Computed values

When the (0001) rhombohedral ordered Si0.5Ge0.5 surface in R-3m, No. 166 (12.8 Å layer with hydrogen surface passivation) is calculated with HSE06@PBE, the electron affinity is 3.31 eV.
When Zr3Si3N8 in R-3m is calculated with PBEsol, the formation energy is -1.14 eV/atom.
When the (001) monoclinic Mg2MnB6 surface in C2/m, No. 12 (film thickness 12.4 Å) is calculated with PET-OMat-S (machine-learned potential), the surface energy is 1.80 J/m2.
When cuprostibite (Cu2Sb) is calculated with PBEsol+D3(BJ), the density of states within about 0.2 eV of the Fermi level is 0.318 states/eV per atom.
When indium replacing aluminum (In_Al) in CuPt-ordered Ga0.5Al0.5As in R3m, No. 160 (substitution level 1/7) is calculated with PW91 (remark: doubtful: it includes the strain energy of another functional's geometry), the substitution energy is 0.68 eV.
We ran WC on the (11-20) rhombohedral In2CTe surface in R3m, No. 160 (film thickness 5.9 Å) and found that its ionization potential is 4.53 eV.
We ran PBE on C14 W2Ni3Si and found that its lattice constant a is 4.751 Å and its lattice constant c is 7.546 Å.
When ilmenite-type LiTaO3 is calculated with PBE, the formation energy is -2.67 eV/atom. In the lab, LiTaO3 (rhombohedral, R3c) shows a formation enthalpy of -1416 kJ/mol, or -2.935 eV/atom (powder, 298 K, oxide melt solution calorimetry with thermochemical cycle).